Computed values

At the r2SCAN+rVV10 level, Tl2MnSnTe4 (I-42m) shows a largest atom-resolved magnetic moment of 4.40 Bohr magnetons, a saturation magnetisation μ_0M_s of 0.00 T and an energetic preference for ferromagnetism over the lowest-lying alternative ordering of -17 meV per magnetic atom.
Experiment gives Sr2CuTeO6 (tetragonal double perovskite, I4/m) an ordered moment of 0.69 μB (powder, for Cu, 1.5 K, neutron diffraction). At the HSE06 hybrid DFT level, Sr2CuTeO6 (I4/mmm) shows a largest atom-resolved magnetic moment of 0.78 Bohr magnetons, a saturation magnetisation μ_0M_s of 0.00 T and an energetic preference for ferromagnetism over the lowest-lying alternative ordering of -18 meV per magnetic atom.
At the r2SCAN meta-GGA level, Co21In2B6 (Fm-3m) shows a largest atom-resolved magnetic moment of 2.13 Bohr magnetons, a saturation magnetisation μ_0M_s of 1.14 T, an absolute value of the spin polarization at E_F of 53 % and an energetic preference for ferromagnetism over the lowest-lying alternative ordering of 28 meV per magnetic atom.
At the r2SCAN meta-GGA level, Fe3AlC (R-3m) shows a largest atom-resolved magnetic moment of 2.13 Bohr magnetons, a saturation magnetisation μ_0M_s of 0.00 T, an absolute value of the spin polarization at E_F of 0.00 % and an energetic preference for ferromagnetism over the lowest-lying alternative ordering of -82 meV per magnetic atom.
According to r2SCAN meta-GGA, PdNb3S6 (P6322) (remark: the magnetic order is undecided) has a largest atom-resolved magnetic moment of 0.14 Bohr magnetons, a saturation magnetisation μ_0M_s of 0.00 T, an absolute value of the spin polarization at E_F of 0.00 % and an energetic preference for ferromagnetism over the lowest-lying alternative ordering of -1 meV per magnetic atom.
Experiment gives LuNiO3 (P21/c) an ordered moment of 0.7 μB (monoclinic P21/n, for Ni, smaller-moment Ni site, charge-ordered). According to HSE06 hybrid DFT, monoclinic LuNiO3 has a largest atom-resolved magnetic moment of 1.62 Bohr magnetons, a saturation magnetisation μ_0M_s of 0.23 T and an energetic preference for ferromagnetism over the lowest-lying alternative ordering of 4 meV per magnetic atom.
At the r2SCAN+rVV10 level, ZnVAs2S6 (C2) shows a largest atom-resolved magnetic moment of 2.26 Bohr magnetons, a saturation magnetisation μ_0M_s of 0.00 T and an energetic preference for ferromagnetism over the lowest-lying alternative ordering of -26 meV per magnetic atom.
When TbMnSi (P4/nmm) is measured, the ordered moment is 8.45 μB (for Tb, 2 K, neutron powder diffraction). At the r2SCAN meta-GGA level, TbMnSi (P4/nmm) (remark: 4f moments left out) shows a largest atom-resolved magnetic moment of 3.60 Bohr magnetons, a saturation magnetisation μ_0M_s of 0.00 T, an absolute value of the spin polarization at E_F of 0.00 % and an energetic preference for ferromagnetism over the lowest-lying alternative ordering of -177 meV per magnetic atom.